DFT results

According to r2SCAN+rVV10, elpasolite Cs2NaLuCl6 [Fm-3m] has a volume per atom of 29.4 Å3/atom.
According to r2SCAN meta-GGA, Sc2PtSi6 [Cmmm] has a volume per atom of 16.4 Å3/atom.
At the r2SCAN+rVV10 level, Tl$_2$Zr$_8$N$_7$ [P$\bar{3}$m1] shows a volume per atom of 14.0 Å3/atom.
At the r2SCAN meta-GGA level, Cs2Cu3Se4 [Ibam] shows a volume per atom of 26.8 Å3/atom.
According to r2SCAN meta-GGA, NiGaSi [P4/mbm] has a volume per atom of 13.1 Å3/atom.
At the r2SCAN meta-GGA level, Lu2Mg3O6 [C2/m] shows a volume per atom of 11.8 Å3/atom.
According to r2SCAN+rVV10, Rb$_7$LiHf$_{22}$Te$_{48}$ [P1] has a volume per atom of 34.0 Å3/atom.
According to r2SCAN meta-GGA, Sc$_2$HfTaN$_4$ [P4/mmm] has a volume per atom of 11.1 Å3/atom.
According to DFT-LDA, Sc$_3$Hf$_4$NbN$_8$ [P4/mmm] has a volume per atom of 10.9 Å3/atom.
At the r2SCAN meta-GGA level, La$_3$BSb [Pm$\bar{3}$m] shows a volume per atom of 29.8 Å3/atom.
At the r2SCAN meta-GGA level, MoNi20Zn2B6 [Imm2] shows a volume per atom of 9.8 Å3/atom.
According to r2SCAN meta-GGA, Hf2Sn2N [P-3m1] has a volume per atom of 20.2 Å3/atom.
According to r2SCAN+rVV10, BaLuGaO$_2$Se$_2$ [Pnma] has a volume per atom of 22.2 Å3/atom.
At the r2SCAN meta-GGA level, LaBe3N3 [Pm-3n] shows a volume per atom of 9.0 Å3/atom.
According to r2SCAN meta-GGA, Na$_2$MoTe$_4$O$_{12}$ [C2/c] has a volume per atom of 14.5 Å3/atom.
According to r2SCAN+rVV10, Ga2AlSe2S2 [Pnnm] has a volume per atom of 23.4 Å3/atom.
At the r2SCAN meta-GGA level, Ca$_3$Al$_2$P$_4$ [C2/c] shows a volume per atom of 22.3 Å3/atom.
At the r2SCAN0 level, BeAl$_{15}$Hf$_7$AsO$_{40}$ [P1] shows a volume per atom of 10.9 Å3/atom.
According to r2SCAN meta-GGA, Mn$_4$AlSnBi$_3$ [Cm] has a volume per atom of 22.7 Å3/atom.
According to HSEsol, PbCu$_{15}$Cd$_8$GaSi$_7$Te$_{32}$ [P1] has a volume per atom of 28.1 Å3/atom.
According to r2SCAN meta-GGA, ScNiGa$_5$ [P4/mmm] has a volume per atom of 15.9 Å3/atom.
According to r2SCAN meta-GGA, TaCo [C2] has a volume per atom of 14.1 Å3/atom.
According to r2SCAN+rVV10, K$_2$BaSiTe$_4$ [I$\bar{4}$2m] has a volume per atom of 35.8 Å3/atom.
Experiment gives CoGa3 (P42/mnm) a volume of 15.60 Å³/atom (diffraction). According to r2SCAN meta-GGA, CoGa$_3$ [Cmmm] has a volume per atom of 15.6 Å3/atom.